When K2NaLiCu4Se4 (C2/m) is calculated with MACE-MPA-0 (machine-learned potential), the enthalpy of formation is -0.64 eV per atom.
We ran DFT-HSE06 on Sn8PbGe (P4/m) and found that its volume per atom is 26.8 Å3/atom.
When Sn3MgO4 (Amm2) (+4.5% shear strain between [010] and [100]) is calculated with rVV10, the minimum optical phonon frequency ω_min at the Γ point (imaginary modes negative) is 73.36 cm^-1.
When rhombohedral SbInF6 (R-3) is calculated with DFT-PBEsol, the single-crystal elastic constant C33 is 35.39 GPa, the single-crystal elastic constant C44 is 19.80 GPa, the Voigt-Reuss-Hill Poisson ratio ν_VRH is -0.007, the polycrystalline longitudinal sound velocity is 2.518 km s⁻¹, the S-wave velocity of the polycrystalline material is 1.786 km s⁻¹ and the ΘD (elastic) is 220.5 K.
We ran DFT (LDA) on tetragonal NbTi2Sb (P4/mmm) and found that its computed energy band gap is 0.00 eV.
We ran GFN1-xTB (tight binding) on orthorhombic Al2In2NP3 (Pmm2) (uniaxial strain ε = +1.5% along [010]) (remark: without LO-TO splitting) and found that its top zone-centre optical mode is 440 cm^-1.
When SnPbO3 (Fd-3m) is measured, the volume is 15.39 Å³/atom (diffraction). We ran r2SCAN+rVV10 on rhombohedral SnPbO3 (R-3) and found that its volume per atom is 16.4 Å3/atom.
When trigonal ordered In0.25Ga0.75P0.5Sb0.5 (P3m1) is calculated with DFT-PBEsol, the incompressibility is 61 GPa.